DFT results

With optB88-vdW, we obtain for GaAl4P3Se3 (space group Pmm2) (remark: doubtful: it includes the strain energy of another functional's geometry) a ΔH_mix relative to Ga5P3Se3 (Pmm2) and Al5P3Se3 (Pmm2) of -8.917 meV/atom. Calculations on AlSbO4 (space group P2/c) with HSE06 yield a calculated band gap Eg of 4.3 eV. With PBEsol, we obtain for TiZrHfSe6 (space group P3m1) a N(E) within ~0.2 eV of EF of 0.168 states/eV per atom. With DD-RSH-CAM, we obtain for hexagonal zinc telluride (space group P6_3mc) (under +2.25% shear between [0001] and [1-100]) a calculated band gap Eg of 2.5 eV. In experiments on ZnTe (P63mc), the band gap is 2.3 eV (nanostructure, micro-photoluminescence of single nanowires at room temperature). Calculations on AlRuHf4 (space group I422) with r²SCAN yield a K0 of 132 GPa. Calculations on W2ZrS5Se (space group Cm) ((001)-plane biaxial strain: +2.25%) with r²SCAN+rVV10 (remark: without LO-TO splitting) yield a top zone-centre optical mode of 421 cm^-1. With r²SCAN, we obtain for SrAl2Te4 (space group I422) (-1.5% biaxial strain in the (001) plane) a strain component in the direction normal to (001) of 0.625 %. With r²SCAN, we obtain for Pd5Zn (space group C2/m) a unit cell dimension a of 4.762 angstrom, a cell length b of 8.248 angstrom, a length of lattice vector c of 4.754 angstrom, a crystallographic density Dx of 11.29 g/cc, a ⟨dNN⟩ of 2.729 angstrom and an average distance from Zn to its 12 nearest neighbors of 2.743 angstrom. Calculations on NaIn3P2Te2 (space group P-4m2) with r²SCAN yield a calculated band gap Eg of 0.7 eV. Calculations on HfVBr6 (space group P-31m) with r²SCAN+D3(BJ) yield a total magnetic moment per atom of 0.0 μB/atom. With r²SCAN+SOC, we obtain for CaZrIr2 (space group P4/mmm) (-4.5% biaxial strain in the (001) plane, other dimensions held) (remark: doubtful) an average electron speed at the Fermi level of 7.371 10⁵ m/s. With LDA, we obtain for AlGaNP (space group P3m1) a lowest optical phonon frequency at Γ (imaginary shown as negative) of 67.87 cm^-1.